Calculated properties

Task: estimate the DFT-PBEsol result for MgAgSb (space group F-43m).
Answer: density of states within about 0.2 eV of the Fermi level 0.163 states/eV per atom, mean Fermi velocity 7.229 10⁵ m/s, shear modulus (Hill average) 22.57 GPa, Young's modulus (Hill average) 60.91 GPa, elastic constant C11 82.95 GPa and elastic constant C12 59.63 GPa
As measured, MgAgSb (I-4c2) has a Young's modulus of 55 GPa (polycrystal, nanostructure, indentation).

Task: estimate the DFT-PBEsol result for ZB AsGa (at a pressure of 0.5 GPa).
Answer: volume 22.5 Å³/atom
Experiment gives AsGa (F-43m) at ambient pressure a volume of 22.59 Å³/atom (diffraction).

Q: What does DFT (r2SCAN) give for Mo3Ta (space group P4/mmm)?
A: The formation energy is -0.13 eV/atom.

Q: What does HSE06@PBE give for NaPSr (space group P-62m)?
A: The calculated band gap is 2.15 eV.